Simulation summary

Formula & Space group & Functional & Result & measured \\
\hline
Mg4VO5 & R-3m & HSE06 & computed direct gap E$_g$^dir 3.44 eV & - \\
LiZn3PN4 & P-43m & HSE06 & computed direct gap E$_g$^dir 3.95 eV & - \\
Zn$_2$MoO$_5$ & C2, no. 5 & HSE06 & computed direct gap E$_g$^dir 3.36 eV & - \\
BeAl$_2$O$_4$ & Pnma, no. 62 & HSE06 & computed direct gap E$_g$^dir 8.34 eV & band gap = 9.0 eV (single crystal, 300 K, estimate from VUV reflection and luminescence excitation spectra) \\
Co(IO3)4 & P21 & r²SCAN+U & computed direct gap E$_g$^dir 1.03 eV & - \\
Cs$_4$TlCl$_6$ & P4/mnc, no. 128 & HSE06 & computed direct gap E$_g$^dir 0.90 eV & - \\
Li$_6$LaAs$_3$ & R$\bar{3}$m, no. 166 & HSE06 & computed direct gap E$_g$^dir 1.49 eV; computed band gap including spin-orbit coupling 0.85 eV & - \\
La$_2$HfO$_4$ & I4/mmm, no. 139 & r²SCAN & computed direct gap E$_g$^dir 1.15 eV & - \\